{"compound": "tetragonal CaB2C2", "space_group": "I4/mcm, no. 140", "method": "r2SCAN+rVV10", "bulk modulus K [GPa]": 145}
{"compound": "L12 ScAl3", "space_group": "Pm-3m", "method": "r²SCAN", "bulk modulus K [GPa]": 94, "experiment": "bulk modulus 91.5 GPa (L12 ordered cubic, 298 K)"}